According to r²SCAN+rVV10, Co2B (space group I4/mcm) has a volume of 8.5 Å³ per atom. Measurements on Co2B (I4/mcm) find a volume of 8.85 Å³/atom (diffraction). According to HSE, CuF₄Na₂ (space group P2₁/c, No. 14) has a volume of 12.4 Å³ per atom. Experiment gives CuF4Na2 (P21/c) a volume of 12.26 Å³/atom (diffraction). At the r²SCAN+rVV10 level, Ge₇Sn (space group P4̄3m, No. 215) shows a volume of 24.0 Å³ per atom. At the r²SCAN level, AgAu5Al (space group P4/mmm) shows a volume of 17.9 Å³ per atom. At the r²SCAN level, Hg₅La (space group P6̄2m, No. 189) shows a volume of 25.4 Å³ per atom. According to r²SCAN, Ta3C2 (space group R-3m) (no spin) has a volume of 12.7 Å³ per atom. According to r²SCAN, B₃W₂ (space group Cmcm, No. 63) has a volume of 9.4 Å³ per atom. According to r²SCAN, CaCu4Ag (space group Cmmm) has a volume of 15.9 Å³ per atom.